hexagonal C2InSc4Sn [P-6m2], (11-20) face, 8.3 Å film
functional: HSE06 hybrid DFT
work function: 3.17 eV

trigonal S8TaVW2 [P3m1], point defect Vac_W^0 (site 1 of 2), 36-atom cell
functional: rVV10
mean outward shift of the defect site's first shell of neighbours: 0.020 Å
largest shift of a host atom: 0.336 Å

La2RuIrP2O2 [P-4m2], neutral P-on-Ir antisite, 32-atom cell, from the pure elements
functional: HSE06 hybrid DFT
remark: doubtful: it includes the strain energy of another functional's geometry
defect formation energy: 3.49 eV

triclinic Cd2NO7Sn4Zn2 [P1], close pair
functional: r2SCAN+rVV10
remark: doubtful: the reference from which the result counts may be unsound
interaction energy of the pair (negative for attraction): 0.238 eV

Ti8C3N2 [C2/m], (110) surface, 15.4 Å film
functional: r2SCAN+D3(BJ)-ATM
work function: 3.25 eV

LaPdIn2, (001) film, about 11 Å thick, with Zn for the outermost In
functional: rev-vdW-DF2
density of states within about 0.2 eV of the Fermi level: 0.685 states/eV per atom

In2AsSb [I-42d], (110) surface, 11.2 Å film
functional: HSE06 hybrid DFT
computed smallest direct gap: 1.183 eV
measured: InAs0.50Sb0.50 (alloy, zinc blende, F-43m): band gap 0.11 eV (film, 5 K, magneto-infrared transmission)

monoclinic Co2Ni5Pd5 [C2/m], point defect Pd_Ni^0 (next to 4 Ni and 8 Pd), 36-atom cell
functional: DFT (PBEsol)
mean outward shift of the defect site's first shell of neighbours: 0.033 Å
largest shift of a host atom: 0.074 Å